Task: estimate the PET-OMAD-S (machine-learned potential) result for InCuTi4C2 (P-6m2) (remark: doubtful: the cell is unstable against strain in DFT).
Answer: G_Hill 67.05 GPa, modulus of elasticity (Hill average) 172.6 GPa, C11 253.0 GPa, C12 85.72 GPa, C13 81.38 GPa and C33 215.5 GPa

Task: estimate the HSE06 result for FeSi-type RuGe (-1% [110] uniaxial strain).
Answer: calculated bandgap 0.59 eV
Experimentally, unstrained RuGe (B20 cubic, P213) has a band gap of 0.15 eV (ceramic, electrical resistivity).